At the r2SCAN level, Ba4MgAgSn4 (Cm) (under +2.25% shear between [100] and [010]) shows a density of states within about 0.2 eV of the Fermi level of 0.401 states/eV per atom, an energy relative to the unstrained cell of 1.165 meV/atom and a shear stress of 0.474 GPa.

When C20H10N2 (P-1) at ambient pressure is measured, the volume is 10.24 Å³/atom (100 K, diffraction). At the r2SCAN+D4 level, C20H10N2 (P-1) (at 1.5 GPa) (remark: doubtful: the cell isn't fully relaxed) shows a volume of 9 Å³/atom.

According to SevenNet-l3i5+D3(BJ) (machine-learned potential), ZrTe2O6 (P-3m1) (remark: without LO-TO splitting) has a highest zone-center phonon frequency of 923 cm-1.

At the MS0 level, InBi (P4/nmm) (-1.2% biaxial strain in the (100) plane) (remark: doubtful) shows a density of states within about 0.2 eV of the Fermi level of 0.239 states/eV per atom, a mean Fermi velocity of 6.879 10⁵ m/s and an energy relative to the unstrained cell of 1.614 meV/atom.

According to SevenNet-l3i5 (machine-learned potential), Y2ScAlO6 (R-3) (-1.6% axial strain in the [0001] direction) has a volume of 12 Å³/atom.

According to PBEsol, BaLa2SnO6 (P4/mmm) has a formation energy of -2.1 eV/atom.

In the lab, unstrained C6Al2Cl10N2S4 (P-1) shows a volume of 22.63 Å³/atom (293 K, diffraction). At the r2SCAN+D4 level, C6Al2Cl10N2S4 (P-1) (+2% uniaxial strain along [001]) shows a volume of 22 Å³/atom.

According to r2SCAN, Mg2Pt4B (Cmmm) has a lattice constant a of 4.171 Å, a lattice constant b of 11.90 Å, a lattice constant c of 4.210 Å, a density of 13.35 g/cm³, a mean distance to the nearest neighbour of 2.298 Å and a shortest distance from Pt to its first shell of neighbours of 2.086 Å.

At the OFR2 level, Mo2Se (P-3m1) (remark: doubtful: it includes the strain energy of another functional's geometry) shows a formation energy of 0.2 eV/atom.

At the r2SCAN level, AlPd2Cu (P4/mmm) shows a volume of 14 Å³/atom.

At the HSE06 level, Ca6AlSnO2 (Fm-3m) shows a calculated band gap of 0.0 eV.

At the HSE06 level, Sn3Ge5Se8 (Cm) (ordered, space group Cm, 75% unlike pairs) shows a calculated smallest direct gap of 1.323 eV.